- Pb3Zn2S5 in C2/m: DFT (r2SCAN) volume 25.2 Å³ per atom
- InY3S in Cmcm, orthorhombic: PET-OMat-S (machine-learned potential) bulk modulus 63 GPa
- RuRh2Ga3 in P-3m1, (10-10) surface, 3.7 Å film: DFT (PBEsol) work function 4.83 eV
- Ni4FeMn5 in P4/m, tetragonal, neutral Fe_{Mn} (8-fold site), 30 atoms per supercell, pure elements as reference: DFT (r2SCAN) formation energy 0.63 eV
- Al5CuCo (11-20) surface in R3m, rhombohedral, 4.2 Å thin film: DFT (PBEsol) work function 4.33 eV
- InCu2Nd (110) surface in Fm-3m, cubic, 4.7 Å thin film: PBEsol+SOC surface energy 1.01 J/m²
- PtS2, sheet: HSE12 ionization potential 7.23 eV
- Ag3CuAl3 in I4mm, Pb substituting for Ag (next to 4 Ag, 5 Al and 4 Cu), 1 in 15: HSE12 density of states within about 0.4 eV of the Fermi level 0.267 states/eV per atom
- LaSF in P4/nmm, Br substituting for F, 25% Br: DFT (PBEsol) calculated widest gap near the Fermi level 1.155 eV, calculated gap between filled and empty levels 1.155 eV [observed: undoped LaSF (P4/nmm): band gap = 2.71 eV (powder, diffuse reflectance)]
- Co2CsP2 (101) surface in I4/mmm, tetragonal, 14.1 Å thin film: DFT-LDA density of states within about 0.2 eV of the Fermi level 0.565 states/eV per atom, largest spin moment on one atom 0.000 μB
- CaSr3N2H2 in R-3m, rhombohedral: DFT (PBEsol) elastic Debye temperature 386.7 K, highest zone-centre vibration of the computed cell 764.6 cm⁻¹
- GdNbO4 in I41/amd: DFT (r2SCAN) volume 15.0 Å³ per atom
- Sn4CdTe5 (100) surface in I4/m, tetragonal, 9.8 Å thin film: DFT (r2SCAN) electron affinity 3.97 eV
- AuFrI2Cl (100) surface in I4/mmm, tetragonal, 12.2 Å thin film: PET-MAD-S 1.6 (machine-learned potential) surface energy 0.21 J/m²
- PdRuNb6 in Pm-3, cubic: PET-OMat-S (machine-learned potential) bulk modulus 190 GPa
- AlZr4C2Sb (11-20) surface in P-6m2, hexagonal, 8.3 Å thin film: hybrid DFT (HSE06) calculated band gap 0.00 eV